Simulation summary

Formula & Space group & System & Method & Result & measured \\
\hline
Ce2CuO4 & Cmce, #64 & - & DFT-PBEsol & density 7.418 g/cm³; mean distance to the nearest neighbour 2.087 Å; lattice constant a 5.261 Å; lattice constant b 12.19 Å; lattice constant c 5.696 Å; mean distance from the Ce site to its 8 nearest neighbours 2.525 Å & - \\
LaAgIn3 & I4mm & - & DFT-r2SCAN & density 7.668 g/cm³; mean distance to the nearest neighbour 2.859 Å; lattice constant a 4.587 Å; lattice constant c 12.17 Å; mean distance from the Ag site to its 5 nearest neighbours 2.749 Å & - \\
Bi2AsSeS & C2/m, #12 & - & DFT-r2SCAN & density 7.228 g/cm³; mean distance to the nearest neighbour 2.605 Å; lattice constant a 11.07 Å; lattice constant b 4.126 Å; lattice constant c 13.16 Å; β of the conventional cell 112.7 ° & - \\
Mg2HfS3O & Cm & - & DFT-r2SCAN & density 3.821 g/cm³; mean distance to the nearest neighbour 2.236 Å; lattice constant a 14.31 Å; lattice constant b 3.608 Å; lattice constant c 5.774 Å; β of the conventional cell 98.54 ° & - \\
Sc2SbS & R-3m, #166 & - & DFT-r2SCAN & density 4.751 g/cm³; mean distance to the nearest neighbour 2.720 Å; lattice constant a 3.886 Å; lattice constant c 19.55 Å; mean distance from the S site to its 6 nearest neighbours 2.664 Å & - \\
Mg2GeO4 & I-42m, #121 & - & DFT-r2SCAN & density 3.298 g/cm³; mean distance to the nearest neighbour 1.819 Å; lattice constant a 4.855 Å; lattice constant c 7.913 Å; mean distance from the Mg site to its 4 nearest neighbours 1.983 Å & Mg2GeO4 (olivine, Pnma): density 4.029 g/cm³ (single crystal, 298 K) \\
K2TeBr4 & I4/mmm, #139 & - & DFT-r2SCAN & density 3.443 g/cm³; mean distance to the nearest neighbour 2.964 Å; lattice constant a 7.724 Å; lattice constant c 8.495 Å; mean distance from the Br site to its first shell of neighbours 2.766 Å & - \\
CaHfO3 & R-3 & - & DFT-r2SCAN & density 6.561 g/cm³; mean distance to the nearest neighbour 2.095 Å; lattice constant a 5.541 Å; lattice constant c 15.22 Å; mean distance from the Hf site to its 6 nearest neighbours 2.102 Å & - \\
TaIr & Cmmm, #65 & - & DFT-PBEsol & density 19.68 g/cm³; mean distance to the nearest neighbour 2.746 Å; lattice constant a 6.609 Å; lattice constant b 6.698 Å; lattice constant c 2.845 Å; mean distance from the Ta site to its 11 nearest neighbours 2.791 Å & - \\
TiReS3Se & P3m1, #156 & - & r²SCAN+D3(BJ) & density 6.010 g/cm³; mean distance to the nearest neighbour 2.427 Å; lattice constant a 3.311 Å; lattice constant c 11.91 Å; mean distance from the Ti site to its 6 nearest neighbours 2.427 Å & - \\
GaAl2PN2 & P3m1, #156 & - & DFT-r2SCAN & density 3.776 g/cm³; mean distance to the nearest neighbour 1.991 Å; lattice constant a 3.326 Å; lattice constant c 8.387 Å; mean distance from the N site to its 4 nearest neighbours 1.979 Å & - \\
Hf3TiC4 & I4/mmm, #139 & - & DFT-r2SCAN & density 10.96 g/cm³; mean distance to the nearest neighbour 2.271 Å; lattice constant a 4.577 Å; lattice constant c 9.133 Å; mean distance from the Ti site to its 6 nearest neighbours 2.275 Å & - \\
GaAl2N3 & P31m, #157 & - & DFT-r2SCAN & density 4.274 g/cm³; mean distance to the nearest neighbour 1.897 Å; lattice constant a 5.422 Å; lattice constant c 5.057 Å; mean distance from the N site to its 4 nearest neighbours 1.911 Å & - \\
NbPt & P4/mmm, #123 & - & DFT-PBEsol & density 15.10 g/cm³; mean distance to the nearest neighbour 2.785 Å; lattice constant a 2.785 Å; lattice constant c 4.083 Å; mean distance from the Nb site to its 12 nearest neighbours 2.819 Å & - \\
Pt4Cd & R-3m, #166 & - & DFT-r2SCAN & density 18.66 g/cm³; mean distance to the nearest neighbour 2.807 Å; lattice constant a 2.824 Å; lattice constant c 34.50 Å; mean distance from the Cd site to its 12 nearest neighbours 2.831 Å & - \\
K2Te & Fm-3m, #225 & +3% [001] uniaxial strain & DFT-HSE06 & density 2.447 g/cm³; mean distance to the nearest neighbour 3.567 Å; shortest distance from K to its first shell of neighbours 3.567 Å; longest distance from K to its first shell of neighbours 3.567 Å; mean transverse strain -0.774 % & unstrained K2Te (fluorite, Fm-3m): density 2.51 g/cm³ (X-ray) \\
TiCo2Ge & Fm-3m & -1% biaxial strain in the (110) plane & DFT-r2SCAN & density 8.206 g/cm³; mean distance to the nearest neighbour 2.487 Å; shortest distance from Ge to its first shell of neighbours 2.487 Å; longest distance from Ge to its first shell of neighbours 2.518 Å; strain normal to the (110) plane 0.697 % & - \\
Pb4HgSe2Te3 & R3m, #160 & - & DFT-HSE06 & density 8.237 g/cm³; mean distance to the nearest neighbour 3.024 Å; lattice constant a 4.468 Å; lattice constant c 54.93 Å; mean distance from the Hg site to its 6 nearest neighbours 3.045 Å & - \\
Hf3ScTi4As4 & I4mm, #107 & - & DFT-r2SCAN & density 8.565 g/cm³; mean distance to the nearest neighbour 2.693 Å; lattice constant a 5.288 Å; lattice constant c 14.86 Å; mean distance from the As site to its 9 nearest neighbours 2.727 Å & - \\
ThCr2Si2-type SrCo2Si2 & I4/mmm & - & DFT-r2SCAN & density 5.253 g/cm³; mean distance to the nearest neighbour 2.432 Å; lattice constant a 3.904 Å; lattice constant c 10.86 Å; mean distance from the Si site to its 4 nearest neighbours 2.241 Å & a = 3.974 Å (powder X-ray diffraction) \\
ZrTa2NbSi2 & Cm & - & DFT-r2SCAN & density 9.920 g/cm³; mean distance to the nearest neighbour 2.636 Å; lattice constant a 8.792 Å; lattice constant b 5.131 Å; lattice constant c 6.265 Å; β of the conventional cell 134.5 ° & - \\
RbMgSbCl6 & P312 & - & DFT-HSE06 & density 2.538 g/cm³; mean distance to the nearest neighbour 2.629 Å; lattice constant a 6.769 Å; lattice constant c 7.326 Å; mean distance from the Mg site to its 6 nearest neighbours 2.522 Å & - \\
HfTi2AlC4 & Pmmm, #47 & - & DFT-r2SCAN & density 6.772 g/cm³; mean distance to the nearest neighbour 2.172 Å; lattice constant a 3.117 Å; lattice constant b 4.462 Å; lattice constant c 6.156 Å; mean distance from the Ti site to its 6 nearest neighbours 2.204 Å & - \\
Ag2ScAlO4 & P-6m2, #187 & superlattice, 2/2 stacking & DFT-r2SCAN & density 5.881 g/cm³; mean distance to the nearest neighbour 2.041 Å; lattice constant a 3.041 Å; lattice constant c 24.79 Å; mean distance from Al to its 6 nearest neighbours 1.979 Å; mean distance from Sc to its 6 nearest neighbours 2.073 Å & - \\
LaTaO4 & I41/amd & - & DFT-r2SCAN & density 6.417 g/cm³; mean distance to the nearest neighbour 1.953 Å; lattice constant a 7.591 Å; lattice constant c 6.896 Å; mean distance from Ta to its 4 nearest neighbours 1.855 Å & - \\
Sc3Ru2Au & P4/mmm, #123 & - & DFT-r2SCAN & density 8.591 g/cm³; mean distance to the nearest neighbour 2.774 Å; lattice constant a 3.272 Å; lattice constant c 9.637 Å; mean distance from the Au site to its 14 nearest neighbours 3.055 Å & - \\
Mg2PH & R-3m, #166 & - & DFT-r2SCAN & density 2.285 g/cm³; mean distance to the nearest neighbour 2.530 Å; lattice constant a 4.023 Å; mean distance from the P site to its 6 nearest neighbours 2.585 Å & - \\
CaRuCoSi2 & I-4m2, #119 & - & DFT-r2SCAN & density 5.350 g/cm³; mean distance to the nearest neighbour 2.478 Å; lattice constant a 4.027 Å; lattice constant c 9.807 Å; mean distance from the Co site to its 4 nearest neighbours 2.313 Å & - \\
Mg3ZnSe4 & P-43m, #215 & - & DFT-r2SCAN & density 3.724 g/cm³; mean distance to the nearest neighbour 2.512 Å; lattice constant a 5.872 Å; mean distance from the Se site to its 4 nearest neighbours 2.543 Å & - \\
Heusler ScPd2Sn & Fm-3m & +1% uniaxial strain along [001] & DFT-r2SCAN & density 8.934 g/cm³; mean distance to the nearest neighbour 2.833 Å; shortest distance from Sn to its first shell of neighbours 2.833 Å; longest distance from Sn to its first shell of neighbours 2.833 Å; mean transverse strain -0.444 % & - \\
B3AsPSb & Cm, #8 & - & DFT-r2SCAN & density 5.040 g/cm³; mean distance to the nearest neighbour 2.031 Å; mean distance from As to its 4 nearest neighbours 2.085 Å; mean distance from P to its 4 nearest neighbours 1.994 Å & - \\
NbTiB4 & P6/mmm & - & DFT-r2SCAN & density 5.747 g/cm³; mean distance to the nearest neighbour 1.982 Å; lattice constant a 3.064 Å; lattice constant c 6.539 Å; mean distance from the Nb site to its 12 nearest neighbours 2.446 Å & - \\